DFT results

We ran PW91 on a sheet of VSSe (remark: doubtful: the gap is so narrow that the bands may be crossed or inverted) and found that its computed band gap is 0.07 eV.

When ordered Zr0.5Ti0.5O2 (space group P2/c) (+2% biaxial strain in (010), no Poisson relaxation) is calculated with hybrid DFT (HSE06), the computed band gap is 4.32 eV. When unstrained Zr0.5Ti0.5O2 (alloy, Pbcn) is measured, the band gap is 3.65 eV (diffuse reflectance at room temperature).